{"formula": "SrCr2C2", "sg": "#139", "case": "-1% biaxial strain in the (001) plane", "xc": "HSE06", "remark": "doubtful; without LO-TO splitting", "highest phonon wavenumber at q = 0 (without LO–TO splitting) [1/cm]": 586}
{"formula": "Cu2ZnSnS4", "sg": "P-42m", "xc": "PBEsol", "remark": "without LO-TO splitting", "highest phonon wavenumber at q = 0 (without LO–TO splitting) [1/cm]": 320, "measured": "Cu2ZnSnS4 (I-4): highest zone-centre phonon = 352 cm⁻¹ (single crystal, polarised Raman scattering)"}